Computed values

SevenNet-l3i5 (machine-learned potential) gives orthorhombic HfPtO4 (hafnium platinum oxide) (space group Cmmm, orthorhombic) a Voigt–Reuss–Hill shear modulus of 85.36 GPa, a Young's modulus (Voigt–Reuss–Hill average) of 227.8 GPa, a VRH Poisson's ratio of 0.334, a longitudinal acoustic velocity (polycrystalline average) of 5.846 km/s, a v_t (polycrystal) of 2.917 km/s and a Θ_D (elastic) of 424.8 K.

PET-MAD-S 1.6+D3(BJ) (machine-learned potential) gives orthorhombic CsLiSe (cesium lithium selenide) (space group Cmcm, orthorhombic) (remark: without LO-TO splitting) a highest Γ-point phonon frequency of 629 cm-1.

r2SCAN gives MnIr4CuCd2 (space group P4/mmm) (remark: doubtful) a total magnetic moment per atom of 0.1 Bohr magnetons per atom.

RS-DDH gives wolframite-type MgWO4 (space group P2/c) (-0.5% uniaxial strain along [010]) a computed minimum vertical band gap of 5.588 eV. Experimentally, unstrained MgWO4 (P2/c) has a band gap of 4.95 eV (77 K, excitation threshold of thermally stimulated luminescence).

r2SCAN gives orthorhombic W-Cr-Ni compound WCrNi6 (space group Pmm2, orthorhombic) a DOS near E_F (about ±0.4 eV) of 0.837 states/eV per atom and a maximum local spin moment of 2.635 Bohr magnetons.

PBEsol predicts that tetragonal Sr2CaRuO6 (strontium calcium ruthenium oxide) (space group I4/m, tetragonal) (-2.4% biaxial strain in the (001) plane, other dimensions held) has a DOS near E_F (about ±0.2 eV) of 0.374 states/eV per atom, a spin polarization near the Fermi level of 76.87 %, a maximum local spin moment of 1.224 Bohr magnetons, a strain energy per atom of 14.15 meV atom⁻¹ and a ⟨σ_∥⟩ (tension positive) of -7.126 GPa.

PBEsol+SOC gives C12H11Cl3CoN6 (space group P-1) a total magnetic moment per atom of 0.1 Bohr magnetons per atom.

PBEsol predicts that Mg4Ir4Ga2SiGe (space group I4mm) has a DOS near E_F (about ±0.4 eV) of 0.280 states/eV per atom.

r2SCAN predicts that monoclinic Cd-Zn compound Cd3Zn8 (space group C2/m, monoclinic) (remark: doubtful: it relaxed to a cell whose proportions differ from the given one's by over 8%; without LO-TO splitting) has a highest Γ-point phonon frequency of 195 cm-1.

r2SCAN predicts that wolframite-type indium orthotantalate (+2% biaxial strain in the (010) plane, other dimensions held) has a strong optical absorption onset E_onset at 10 μm⁻¹ of 4.438 eV, an optical reflectance for 589 nm light of 14.22 %, a real refractive index (589 nm) of 2.211, an extinction coefficient k at 589 nm of 0.000, a real refractive index (193 nm) of 2.073 and an extinction coefficient k at 193 nm of 1.470.

r2SCAN predicts that cubic Mn-Ag-Cu-Al compound MnAgCuAl (space group F-43m, cubic) (+1% biaxial strain in the (001) plane) has a DOS near E_F (about ±0.2 eV) of 0.335 states/eV per atom, a mean magnitude of the group velocity on the Fermi surface of 8.293 10⁵ m/s, a spin polarization near the Fermi level of -21.47 %, a maximum local spin moment of 3.885 Bohr magnetons, a strain energy per atom of 0.401 meV atom⁻¹ and a ⟨σ_∥⟩ (tension positive) of 0.390 GPa.

PBEsol gives triclinic In7N3Sb2As2 (space group P1, triclinic) (at 1 GPa) a computed band gap of 0.0 eV.

PBEsol gives PbMg7S6Se2 (space group P3m1) a computed band gap of 1.6 eV.

PBEsol gives Cs3H2F (space group I4/mmm) a volume per atom of 29 A^3/atom.

r2SCAN predicts that monoclinic Ru2Nb2C3 (ruthenium niobium carbide) (space group C2/m, monoclinic) has a D_calc of 8.434 g cm⁻³, an average nearest-neighbor distance of 2.089 Å, a lattice parameter a of 10.32 Å, a unit-cell parameter b of 3.227 Å, a lattice parameter c of 5.216 Å and a β (conventional cell) of 105.9 deg.

HLE17 predicts that SrNiCuAu (space group Pm) (-0.5% biaxial strain in the (100) plane) has a DOS near E_F (about ±0.2 eV) of 0.418 states/eV per atom.